DFT results

Q: What does vdW-DF-cx give for Hf4Zr2FeAs2 in Amm2?
A: The density of states within about 0.4 eV of the Fermi level is 0.810 states/eV per atom.

Q: What does HSE06 give for ZrPd2O6 (11-20) in P-31m (7.6 Å slab)?
A: The calculated band gap is 1.54 eV.

Q: What does BEEF-vdW give for GdFeO3-type bismuth manganite (001) (10.8 Å slab)?
A: The calculated band gap is 0.00 eV.
Experiment gives bulk BiMnO3 (monoclinic distorted perovskite, C2/c) a band gap of 0.9 eV (powder, soft X-ray emission and absorption).

Q: What does vdW-DF2 give for W2MoCrN4 in P-62m (remark: doubtful: it includes the strain energy of another functional's geometry)?
A: The formation energy is -0.09 eV/atom.

Task: estimate the HSE06 result for HgZn2S3 in P2_1.
Answer: formation energy -0.71 eV/atom

Q: What does r2SCAN give for a Cr dopant on a Fe site in Fe3Ga in Pm-3n (1 out of 24) (remark: doubtful)?
A: The density of states within about 0.4 eV of the Fermi level is 0.552 states/eV per atom, the spin polarisation near the Fermi level is -27.99 %, the net spin moment of the cell is 55.38 μB and the largest spin moment on one atom is 2.821 μB.

Q: What does SG4 give for Ta2Mo2Se7Te in Pm?
A: The density of states within about 0.4 eV of the Fermi level is 0.578 states/eV per atom.

Q: What does v2-sregTM give for Pd substituting for Cu (next to 6 Co and 6 Cu) in Co3Cu5 in R-3m (20% Pd)?
A: The density of states within about 0.4 eV of the Fermi level is 0.687 states/eV per atom, the spin polarisation near the Fermi level is -53.52 %, the net spin moment of the cell is 5.487 μB and the largest spin moment on one atom is 1.829 μB.

Q: What does r2SCAN+D3(BJ) give for Ta5NbC3Se6 in Cm?
A: The mean distance from Nb to its 3 nearest neighbours is 2.255 Å and the mean distance from Ta to its 3 nearest neighbours is 2.232 Å.

Task: estimate the PET-OMAD-S (machine-learned potential) result for S substituting for As (site 3 of 4) in In3Al3N2As4 in P3m1 (1 in 12).
Answer: substitution energy -1.16 eV

Q: What does r2SCAN+D3(BJ)+SOC give for Bi substituting for Sn (site 3 of 3) in TiSn3S4Se4 in Pm (1 in 6) (remark: doubtful: it includes the strain energy of another functional's geometry)?
A: The substitution energy is 1.57 eV.

Q: What does PBEsol give for an In dopant on a Mg site in MgPtCu4 in F-43m (1 out of 4)?
A: The density of states within about 0.4 eV of the Fermi level is 0.370 states/eV per atom.

Task: estimate the HSEsol result for the (10-10) surface of Y3CBi in P63/mmc (11.7 Å film) (remark: doubtful: it includes the strain energy of another functional's geometry).
Answer: surface energy 0.58 J/m2

Q: What does r2SCAN give for the neutral Al vacancy (next to 3 Al, 4 Pt and 3 Ru) in Ru3Pt4NiAl4 in Cm (36-atom cell, μi = μi(pure element))?
A: The formation energy is 1.70 eV.

Q: What does rev-vdW-DF2 give for Ir5Rh4 (001) in Immm (17.1 Å slab)?
A: The density of states within about 0.2 eV of the Fermi level is 1.145 states/eV per atom.

Task: estimate the PBEsol result for a (11-20) film of LaNiSi2 (thickness ≈ 8 Å, indices referred to the ordered cell, Nd substituted for the outermost La).
Answer: work function 3.81 eV

Q: What does PET-OMat-S (machine-learned potential) give for Au2InSn (11-20) in R3m (4.0 Å slab)?
A: The surface energy is 0.49 J/m2.

Q: What does HISS+SOC give for the (100) surface of Fr2SnI4 in I4/mmm (9.2 Å film)?
A: The electron affinity is 3.38 eV.

Task: estimate the MS-PBEl result for a Pt dopant on a Co site in CoAl11 in P-3m1 (1 out of 4) (remark: doubtful: it includes the strain energy of another functional's geometry).
Answer: substitution energy -1.56 eV

Task: estimate the HSE06 result for Hf7TiZn2Ge2C4 in Aem2 (pair in the far arrangement).
Answer: density of states within about 0.4 eV of the Fermi level 0.321 states/eV per atom

Q: What does r2SCAN give for NbMoN (110) in P4/nmm (8.7 Å slab)?
A: The mean distance to the nearest neighbour is 2.122 Å, the distance between the film's outermost nuclei is 6.856 Å and the shortest distance between two atoms is 2.076 Å.

Task: estimate the r2SCAN result for a Se dopant on a Te site (next to 4 Cd) in BeCd4Te5 in I-4 (1 out of 20).
Answer: lattice constant a 10.01 Å, lattice constant c 6.372 Å, mean distance from the doped site to its 4 nearest neighbours 2.680 Å and change in volume per atom -0.942 %

Task: estimate the HSE06 result for MgCd2Te3 in Cc.
Answer: formation energy -0.75 eV/atom

Task: estimate the r2SCAN result for the neutral Pd vacancy (next to 4 Mg and 8 Pd) in MgTaPd6 in P4/mmm (32-atom supercell).
Answer: mean outward shift of the defect site's first shell of neighbours -0.014 Å and largest shift of a host atom 0.036 Å